Task: estimate the HSE06 result for the (100) surface of C3Hf2Zr [I4/mmm, No. 139] (9.8 Å slab).
Answer: density of states within about 0.2 eV of the Fermi level 0.178 states/eV per atom

Q: What does PBEsol give for a (110) slab of Cu4PdZn5 (t ≈ 8 Å, outermost Zn atoms replaced with Al) (remark: doubtful)?
A: The density of states within about 0.2 eV of the Fermi level is 0.283 states/eV per atom.

Q: What does HSE06 give for the (100) surface of GeIr [Pnma, No. 62] (13.9 Å slab)?
A: The density of states within about 0.2 eV of the Fermi level is 0.404 states/eV per atom.

Q: What does PBEsol give for a (11-20) slab of SeTi (t ≈ 8 Å, outermost Se atoms replaced with Te)?
A: The density of states within about 0.2 eV of the Fermi level is 0.912 states/eV per atom.

Task: estimate the HSEsol result for the (100) surface of TiTa8 [I4/mmm] (9.8 Å film).
Answer: density of states within about 0.2 eV of the Fermi level 0.677 states/eV per atom

Task: estimate the r²SCAN result for the (101) surface of AgTi2 [I4/mmm, No. 139] (5.6 Å slab).
Answer: density of states within about 0.2 eV of the Fermi level 1.401 states/eV per atom

Task: estimate the r²SCAN result for the (100) surface of AlAu8 [C2/m, No. 12] (4.4 Å slab) (remark: doubtful).
Answer: density of states within about 0.2 eV of the Fermi level 0.289 states/eV per atom

Q: What does LDA give for the (100) surface of UMn4P2 [P42/mnm] (10.4 Å film) (remark: doubtful: the cells may be in different spin or electronic states, so their differences needn't come from the stated change)?
A: The density of states within about 0.2 eV of the Fermi level is 1.636 states/eV per atom.

In experiments on CeCu2In (Fm-3m), the ordered moment is 0.4 μB (single crystal, for Ce, neutron scattering).
Q: What does PBEsol give for Heusler CeCu2In?
A: The density of states within about 0.2 eV of the Fermi level is 1.259 states/eV per atom, the mean Fermi velocity is 2.098 10⁵ m/s, the spin polarisation near the Fermi level is 31.88 % and the largest spin moment on one atom is 0.256 μB.

Task: estimate the r2SCAN+D3(BJ)-ATM result for the (001) surface of orthorhombic perovskite NbO3Sr (5.7 Å slab) (remark: doubtful).
Answer: density of states within about 0.2 eV of the Fermi level 0.424 states/eV per atom

Task: estimate the r2SCAN+D3(BJ) result for Ca2ZnGa6 [C2/m].
Answer: density of states within about 0.2 eV of the Fermi level 0.304 states/eV per atom

Task: estimate the SCAN+rVV10 result for a (001) slab of BaIn2Rh (t ≈ 8 Å, outermost In atoms replaced with Ga).
Answer: density of states within about 0.2 eV of the Fermi level 0.292 states/eV per atom

Q: What does GAM give for a (0001) film of Fe2Co2Ge (about 12 Å thick (on the ordered crystal's own axes), with Ni for the outermost Fe)?
A: The density of states within about 0.2 eV of the Fermi level is 0.889 states/eV per atom, the spin polarisation near the Fermi level is -58.44 % and the largest spin moment on one atom is 2.809 μB.

Task: estimate the HSE06 result for the (10-11) surface of hcp Al (15.3 Å slab).
Answer: density of states within about 0.2 eV of the Fermi level 0.389 states/eV per atom

Task: estimate the r2SCAN+SOC result for the (10-11) surface of AgPt2 [P-3m1, No. 164] (13.6 Å slab).
Answer: density of states within about 0.2 eV of the Fermi level 0.908 states/eV per atom

Task: estimate the HSE06 result for the (100) surface of MoTa3 [Pmma, No. 51] (6.9 Å slab).
Answer: density of states within about 0.2 eV of the Fermi level 0.857 states/eV per atom

Task: estimate the PBEsol+D3 result for a (010) slab of Ag4AuSn (~9 Å thick, indexed on the ordered crystal's axes, outermost Sn replaced by Sb) (remark: doubtful).
Answer: density of states within about 0.2 eV of the Fermi level 0.380 states/eV per atom

Task: estimate the HSE06 result for the (101) surface of PdCo2Ge2 [P4/mbm] (8.8 Å film).
Answer: density of states within about 0.2 eV of the Fermi level 0.185 states/eV per atom, spin polarisation near the Fermi level 13.36 % and largest spin moment on one atom 1.873 μB

Task: estimate the PBEsol result for a (110) slab of Ba2InZn (film thickness ~14 Å).
Answer: density of states within about 0.2 eV of the Fermi level 0.886 states/eV per atom

Q: What does r²SCAN give for SrNiAl2 [R-3m]?
A: The density of states within about 0.2 eV of the Fermi level is 0.695 states/eV per atom and the mean Fermi velocity is 4.075 10⁵ m/s.

Q: What does r²SCAN give for the (0001) surface of InMg2Ru [P63/mmc, No. 194] (12.5 Å slab)?
A: The density of states within about 0.2 eV of the Fermi level is 0.672 states/eV per atom.

Task: estimate the r²SCAN result for the (101) surface of TaPd [P4/mmm] (11.5 Å film).
Answer: density of states within about 0.2 eV of the Fermi level 0.956 states/eV per atom

Task: estimate the HSEsol result for the (010) surface of NiTi [Pnma, No. 62] (8.1 Å slab).
Answer: density of states within about 0.2 eV of the Fermi level 0.709 states/eV per atom

Task: estimate the r²SCAN result for a 2D form of Hf2Se4Te6Zr3 [Cm, No. 8] (layer number N = 1).
Answer: density of states within about 0.2 eV of the Fermi level 0.157 states/eV per atom